According to BLYP, CdAlInS4 (I-4) has a volume of 28.2 Å³ per atom.
According to SevenNet-l3i5 (machine-learned potential), Ti2MoC2 (Cm) has a highest zone-centre vibration of the computed cell of 624.4 cm⁻¹.
According to HISS, Hf3O (R-3c) (remark: without LO-TO splitting) has a top optical phonon of 463 cm⁻¹.
According to SG4, TaNbPt2Zn8 (C2/m, monoclinic) has an energy of formation of -0.10 eV per atom.
According to SevenNet-0 (machine-learned potential), Ca2AlF8 (C2/m) (+1.5% shear strain between [100] and [010]) has an energy relative to the unstrained cell of 0.068 meV/atom and a shear stress of 0.123 GPa.
According to MVS, La2Br4ICl (Amm2, orthorhombic) (at 2 GPa) has a calculated band gap of 2.92 eV.
According to r2SCAN, B2AlInPAs3 (Cm) (remark: doubtful) has a mean electron mass of 0.27 electron masses.
According to HSE06, KTlCu4Nb2S8 (Pm) has a calculated band gap of 2.58 eV.
According to r²SCAN+D3(BJ), Co3RhO8 (R-3m, rhombohedral) (remark: doubtful) has a net moment of 0.06 μB per atom.
At the PBEsol level, Nb (Fddd, orthorhombic) (-0.75% biaxial strain in the (010) plane) shows a density of states within about 0.2 eV of the Fermi level of 1.100 states/eV per atom, a mean Fermi velocity of 5.687 10⁵ m/s, an energy relative to the unstrained cell of 1.347 meV/atom and a mean in-plane stress, positive in tension of -1.539 GPa.
At the HSE06 level, Pt3CdO6 (Cmmm, orthorhombic) (on the lattice of Pt3ZnO6) shows a calculated band gap of 1.35 eV.
According to PBEsol, Cd2Zn5S7 (R3m) has a mean electron mass of 0.16 electron masses.
According to LDA, TaCo2P2 (P-3m1, trigonal) (on the lattice of ZrCo2P2) has a density of states within about 0.2 eV of the Fermi level of 0.585 states/eV per atom.
At the PBEsol level, In4BiSb3S12 (Pm, monoclinic) shows a mean electron mass of 0.39 electron masses.
As measured, HgTe (F-43m) at ambient pressure has a volume of 34.01 Å³/atom (diffraction). According to TM, HgTe (F-43m) (at 6 GPa) has a volume of 31.2 Å³ per atom.
According to TPSS, Ta2NbPt (Fm-3m, cubic) has a volume of 17.1 Å³ per atom.
At the PBEsol level, BeCdSe2 (Cm, monoclinic) (-2.25% biaxial strain in the (010) plane) (remark: without LO-TO splitting) shows a top optical phonon of 529 cm⁻¹.
According to PBEsol, Hf3TiC2N2 (P4/mmm) has an elastic constant C33 of 552.5 GPa, an elastic constant C44 of 174.2 GPa, a Poisson's ratio (Hill average) of 0.205, a longitudinal speed of sound in a polycrystal of 6.730 km/s, a transverse speed of sound in a polycrystal of 4.100 km/s and an elastic Debye temperature of 600.5 K.
At the rev-vdW-DF2 level, CsKSn2O3 (C2, monoclinic) shows a calculated smallest direct gap of 1.436 eV.
At the TM level, Ti4TaCo3 (P4/mmm) (+1.6% uniaxial strain along [110]) shows a density of states within about 0.2 eV of the Fermi level of 1.012 states/eV per atom and a uniaxial stress, positive in tension of 2.622 GPa.
According to SevenNet-0 (machine-learned potential), LaTaO4 (Cmc2_1, orthorhombic) (-1% uniaxial strain along [010]) has an energy relative to the unstrained cell of 0.415 meV/atom and a uniaxial stress, positive in tension of -0.948 GPa.
According to AM05, CrMoPt8 (P4/m) has a calculated band gap of 0.00 eV.
According to r²SCAN+D3(BJ), VNIBr3 (P-1, triclinic) (remark: doubtful: it relaxed to a cell whose proportions differ from the given one's by over 8%) has a bulk modulus of 14 GPa.
At the r²SCAN0 level, InGa2AlSb4 (I-4) shows a calculated band gap of 1.72 eV.